Pd2B in Pnnm by DFT (r2SCAN) -> mean atomic volume 12.7 Å³/atom; vs observed: volume = 12.47 Å³/atom (diffraction)
Zr8Pt2AgAu in I4/mmm, -0.8% biaxial strain in the (100) plane by EAM (force field) -> mean atomic volume 21.2 Å³/atom
ordered Mg0.6Zn0.1Cd0.3 in Cm by HSEsol -> mean atomic volume 21.5 Å³/atom
Ti6O in P-31m, ε_biax = +1% in the (11-20) plane by SevenNet-l3i5 (machine-learned potential) -> mean atomic volume 15.5 Å³/atom; vs observed: unstrained Ti6O (P-31m): volume = 15.43 Å³/atom (diffraction)
CsCl-type CoSi in Pm-3m, +1% uniaxial strain along [001] by HSE12s -> mean atomic volume 10.5 Å³/atom
ordered Mg0.5Cd0.5S0.5Se0.5 in P4/mmm by WC -> mean atomic volume 20.5 Å³/atom
LaYGaZn in F-43m by OFR2 -> mean atomic volume 23.9 Å³/atom
Sr2P in I41/amd by hybrid DFT (HSE06) -> mean atomic volume 41.0 Å³/atom
Lu2H2ClI3 in P3m1 by r2SCAN+D3(BJ) -> mean atomic volume 23.6 Å³/atom
ordered HgS0.2Se0.2Te0.6 in Cm by HISS -> mean atomic volume 31.4 Å³/atom
ordered MgSb0.25As1.75 in P1 by PET-OMat-S (machine-learned potential) -> mean atomic volume 28.6 Å³/atom
FeB-type titanium monosilicide, ε_biax = +1% in the (001) plane by r2SCAN+D3(BJ) -> mean atomic volume 14.7 Å³/atom
Mg3Zn2Se5 in I-4m2, +1% uniaxial strain along [110] by optB88-vdW -> mean atomic volume 25.5 Å³/atom
Ni2P in I4/mcm, at 8 GPa by DFT (LDA) -> mean atomic volume 10.5 Å³/atom; vs observed: Ni2P (P-62m) at ambient pressure: volume = 11.17 Å³/atom (diffraction)
AuGe2 in C2/c by MACE-MPA-0 (machine-learned potential) -> mean atomic volume 19.3 Å³/atom
GaAl3PAs3 in Pm by DFT (r2SCAN) -> mean atomic volume 22.2 Å³/atom
Al3P2As in P3m1 by PET-OMat-S (machine-learned potential) -> mean atomic volume 21.7 Å³/atom
AsP3 in R3 by DFT (r2SCAN) -> mean atomic volume 20.7 Å³/atom
BaIrRhO6 in P312, under uniaxial strain of -1% in the [0001] direction by DFT (LDA) -> mean atomic volume 14.1 Å³/atom
BaSrMg4Au2Ag2 in Amm2 by DFT-PBEsol -> mean atomic volume 24.4 Å³/atom
MgZnO2 in P63mc, at 6 GPa by vdW-DF-C09 -> mean atomic volume 11.5 Å³/atom
hcp zinc metal in P63/mmc, initial space group Cmcm by DFT (r2SCAN) -> mean atomic volume 14.4 Å³/atom; vs observed: volume = 15.21 Å³/atom (diffraction)
alpha-cristobalite silicon dioxide, ε_biax = +2% in the (100) plane by DFT-PBEsol -> mean atomic volume 15.6 Å³/atom; vs observed: unstrained SiO2 (P41212): volume = 14.27 Å³/atom (296 K, diffraction)
Hf4InPtN2 in P-6m2 by HSEsol -> mean atomic volume 15.6 Å³/atom